Computed values

Q: What does optB88-vdW give for ordered Mg0.25Cd0.75S0.75Se0.25 (P3m1) (remark: without LO-TO splitting)?
A: The highest zone-center phonon is 317 cm-1.

Task: estimate the DFT-r2SCAN result for Sc2Te2O6ClF (Pm) (remark: without LO-TO splitting).
Answer: highest zone-center phonon 842 cm-1

Q: What does DFT-PBEsol give for CuInGeS4 (I-4) (+3% biaxial strain parallel to (100)) (remark: without LO-TO splitting)?
A: The highest zone-center phonon is 364 cm-1.

Task: estimate the PET-OMat-S (machine-learned potential) result for Zr5Co4Cu (P4/mmm) (remark: without LO-TO splitting).
Answer: highest zone-center phonon 215 cm-1

Task: estimate the DFT-r2SCAN result for BaZn2GaSi (I4mm) (remark: without LO-TO splitting).
Answer: highest zone-center phonon 266 cm-1

Q: What does DFT-HSE06 give for Ba3In2As3P (C2) (under an applied pressure of 2 GPa) (remark: without LO-TO splitting)?
A: The highest zone-center phonon is 316 cm-1.

Q: What does PET-OMat-S (machine-learned potential) give for CaLa2Te3 (P-3m1) (+3.6% shear strain between [0001] and [1-100]) (remark: without LO-TO splitting)?
A: The highest zone-center phonon is 180 cm-1.

Task: estimate the r2SCAN+rVV10 result for HfPt4S10 (C2/m) (cell parameters taken from HfSn4S10) (remark: without LO-TO splitting).
Answer: highest zone-center phonon 341 cm-1

Task: estimate the rev-vdW-DF2 result for ordered W0.5Mo0.5S1.5Se0.5 (P3m1) (+2.4% axial strain in the [0001] direction) (remark: without LO-TO splitting).
Answer: highest zone-center phonon 453 cm-1

Q: What does PET-OMat-S (machine-learned potential) give for SnS3 (P4/mmm) (remark: without LO-TO splitting)?
A: The highest zone-center phonon is 251 cm-1.

Q: What does SevenNet-l3i5 (machine-learned potential) give for Nb4WCr (P4/mmm) (remark: without LO-TO splitting)?
A: The highest zone-center phonon is 241 cm-1.

Task: estimate the PET-OMAD-S (machine-learned potential) result for Ti4Nb3 (R-3m) (remark: doubtful: it relaxed to a cell whose proportions differ from the given one's by over 8%; without LO-TO splitting).
Answer: highest zone-center phonon 216 cm-1

Task: estimate the PET-MAD-S 1.6 (machine-learned potential) result for B2 nickel monoaluminide (-2% axial strain in the [110] direction) (remark: without LO-TO splitting).
Answer: highest zone-center phonon 316 cm-1

Task: estimate the DFT-HSE06 result for Sc2CdIn (Fm-3m) (remark: without LO-TO splitting).
Answer: highest zone-center phonon 198 cm-1

Experiment gives unstrained Bi2Se3 (R-3m) a highest zone-centre phonon of 172.5 cm⁻¹ (Raman).
Task: estimate the r2SCAN+D3(BJ) result for α-bismuth selenide (+2.4% axial strain in the [11-20] direction) (remark: without LO-TO splitting).
Answer: highest zone-center phonon 180 cm-1

Task: estimate the r2SCAN+D4 result for Sr2OBrI (C2/m) (remark: without LO-TO splitting).
Answer: highest zone-center phonon 462 cm-1

Q: What does DFT-HSE06 give for ordered Mg0.5Hg0.5Se (I-42d) (-2% axial strain in the [001] direction) (remark: without LO-TO splitting)?
A: The highest zone-center phonon is 283 cm-1.

Q: What does DFT-PBEsol give for Hf3SnC (Pm-3m) (remark: without LO-TO splitting)?
A: The highest zone-center phonon is 546 cm-1.

Task: estimate the DFT-PBEsol result for ordered ZnS0.4Se0.6 (R-3m) (remark: without LO-TO splitting).
Answer: highest zone-center phonon 268 cm-1

Task: estimate the PET-OMAD-S (machine-learned potential) result for ordered Cd0.2Zn0.8S (R3m) (remark: without LO-TO splitting).
Answer: highest zone-center phonon 349 cm-1

Q: What does DFT-PBEsol give for chalcopyrite magnesium silicon phosphide (remark: without LO-TO splitting)?
A: The highest zone-center phonon is 480 cm-1.

Task: estimate the rVV10 result for ordered Si0.5Ge0.5Cl2 (Pmn21) (+1% biaxial strain parallel to (100)) (remark: without LO-TO splitting).
Answer: highest zone-center phonon 571 cm-1

Q: What does MACE-MPA-0 (machine-learned potential) give for GaBr2I (P63/mmc) (remark: doubtful: it relaxed to a cell whose proportions differ from the given one's by over 8%; without LO-TO splitting)?
A: The highest zone-center phonon is 215 cm-1.

Task: estimate the DFT-r2SCAN result for TaPd2 (Immm) (+2.4% biaxial strain parallel to (001)) (remark: without LO-TO splitting).
Answer: highest zone-center phonon 206 cm-1